First-principles data

Calculations on K<sub>2</sub>EuSiSe<sub>5</sub> (#14) with r²SCAN+rVV10 yield a Eu magnetic moment of 6.83 Bohr magnetons. Calculations on Zn<sub>2</sub>RhF<sub>8</sub> (#12) with DFT (r2SCAN) yield a Rh magnetic moment of 0.56 Bohr magnetons. With DFT (r2SCAN), we obtain for Ni2CrSe4 (Imma) a Cr magnetic moment of 2.75 Bohr magnetons. As measured, NiTa2O6 (P42/mnm) has an ordered moment of 1.93 μB (for Ni, at 2 K, by neutron diffraction, on a powder). With r²SCAN+U, we obtain for NiTa<sub>2</sub>O<sub>6</sub> (#60) a Ni magnetic moment of 1.71 Bohr magnetons. With r²SCAN+U, we obtain for PuBrF<sub>2</sub> (#63) a Pu magnetic moment of 4.51 Bohr magnetons. With DFT (r2SCAN), we obtain for Ti<sub>2</sub>Co<sub>6</sub>C (#225) a Ti magnetic moment of -0.34 Bohr magnetons, a Co magnetic moment of 0.55 Bohr magnetons and a C magnetic moment of -0.04 Bohr magnetons. With DFT (r2SCAN), we obtain for Zr3Co5B2 (P4/mbm) a B magnetic moment of -0.04 Bohr magnetons. Calculations on Mg(VO)<sub>2</sub>(PO<sub>4</sub>)<sub>2</sub>·4H<sub>2</sub>O (#87) with r²SCAN+U yield a V magnetic moment of 0.71 Bohr magnetons. With DFT (r2SCAN), we obtain for CeSi<sub>2</sub> (#141) a Ce magnetic moment of 0.81 Bohr magnetons. With DFT (r2SCAN), we obtain for KNp(SO<sub>4</sub>)<sub>2</sub> (#2) a Np magnetic moment of 3.55 Bohr magnetons. Calculations on Tl9NpTe6 (I4/m) with r²SCAN+rVV10 yield a Np magnetic moment of 3.85 Bohr magnetons. With DFT (r2SCAN), we obtain for Ba<sub>12</sub>InSi<sub>5</sub> (#71) an In magnetic moment of 0.28 Bohr magnetons. Calculations on Sr<sub>2</sub>TiIrO<sub>6</sub> (#12) with DFT (r2SCAN) yield a Ti magnetic moment of -0.04 Bohr magnetons and an Ir magnetic moment of 0.44 Bohr magnetons. Calculations on Mn<sub>5</sub>Rh<sub>6</sub>Sb (#71) with DFT (r2SCAN) yield a Sb magnetic moment of -0.04 Bohr magnetons. Calculations on Fe<sub>8</sub>Co<sub>2</sub>Rh (#12) with DFT (r2SCAN) yield a Co magnetic moment of 1.99 Bohr magnetons and a Rh magnetic moment of 0.93 Bohr magnetons. With DFT (r2SCAN), we obtain for V<sub>2</sub>Ir<sub>3</sub>Pt<sub>3</sub> (#187) an Ir magnetic moment of -0.08 Bohr magnetons. With r²SCAN+U, we obtain for TlBi2NiO6 (R3) a Ni magnetic moment of 1.73 Bohr magnetons. With DFT (r2SCAN), we obtain for ordered Sr<sub>0.5</sub>Ca<sub>2.5</sub>Mg (#71) a Sr magnetic moment of 0.09 Bohr magnetons and a Mg magnetic moment of 0.04 Bohr magnetons. With r²SCAN+U, we obtain for rhombohedral Ni2FeSnO6 (No. 146) a Fe magnetic moment of 3.97 Bohr magnetons. With DFT (r2SCAN), we obtain for Ba5Mg4In4 (I4/m) an In magnetic moment of 0.08 Bohr magnetons. Calculations on Ba<sub>3</sub>Sr<sub>2</sub>Ca<sub>4</sub> (#12) with DFT (r2SCAN) yield a Sr magnetic moment of 0.08 Bohr magnetons. With DFT (r2SCAN), we obtain for SrCuMgF<sub>6</sub> (#163) a Cu magnetic moment of 0.79 Bohr magnetons. With DFT (r2SCAN), we obtain for CaScMg2 (P4/mmm) a Sc magnetic moment of 0.19 Bohr magnetons. Calculations on Sr8Ga2Al (C2/m) with DFT (r2SCAN) yield a Ga magnetic moment of -0.05 Bohr magnetons and an Al magnetic moment of -0.19 Bohr magnetons.